## Ti4Si3Ge [P2/m]
PBEsol results
formation energy from the elements: -0.59 eV per atom

## TaCo2Al [P4/mmm]
SevenNet-l3i5 (machine-learned potential) results
remark: doubtful: it relaxed to a cell whose proportions differ from the given one's by over 8%
bulk modulus B: 229 GPa

## tetragonal Zr<sub>5</sub>Te<sub>4</sub> [No. 87]
LAK results
electronic density of states near the Fermi level (within about 0.2 eV): 0.567 states/eV per atom

## Sr2HfTiO6 [P4/m], -0.75% biaxial strain in the (001) plane
PBE results
V/N: 13.0 Å³ per atom

## Mg6CdZnO8 [Cmmm]
LDA results
conduction-band effective mass: 0.33 m₀

## NaSi2 [P4132]
PBEsol results
ρ: 2.038 g/cm^3
mean NN distance: 2.613 Å
length of lattice vector a: 6.366 Å
average nearest-neighbor distance at the 8-coordinate Na site: 3.215 Å
experiment: NaSi2 (tetragonal): density 1.32 g/cm³

## cubic K<sub>3</sub>Sb, under 4 GPa
LDA results
V/N: 29.1 Å³ per atom
experiment: K3Sb (Fm-3m) at ambient pressure: volume 38.29 Å³/atom (diffraction)

## triclinic Ge<sub>5</sub>SSe<sub>2</sub>Te<sub>2</sub> [No. 1]
LDA results
remark: doubtful: it includes the strain energy of another functional's geometry
energy difference ΔE with respect to the Cm arrangement having 0% dissimilar-atom pairs: 0.694 meV per atom

## sinoite (Si<sub>2</sub>N<sub>2</sub>O), +1.2% uniaxial deformation along [100]
GLLB-SC results
conduction-band effective mass: 0.48 m₀

## trigonal WMoS<sub>2</sub>Se<sub>2</sub> [No. 156], ε<sub>biax</sub> = -1.5% in the (0001) plane
r²SCAN+D3(BJ) results
V/N: 18.7 Å³ per atom

## α-Na<sub>2</sub>MoO<sub>4</sub>, ε<sub>biax</sub> = -1% in the (001) plane
r2SCAN results
ρ: 3.721 g/cm^3
mean NN distance: 1.938 Å
d<sub>min</sub>(Mo–first shell): 1.772 Å
longest Mo–neighbour distance in the first coordination sphere: 1.772 Å
ε<sub>zz</sub> (z normal to the (001) plane): 0.625 %
experiment: unstrained Na2MoO4 (Fd-3m): density 3.5 g/cm³

## Nb2Zr2N3 [I4/mmm], +1.2% uniaxial strain along [110]
PBE results
electronic density of states near the Fermi level (within about 0.2 eV): 0.477 states/eV per atom
total energy per atom referenced to zero strain: 1.725 meV per atom
uniaxial stress σ (positive in tension): 3.571 GPa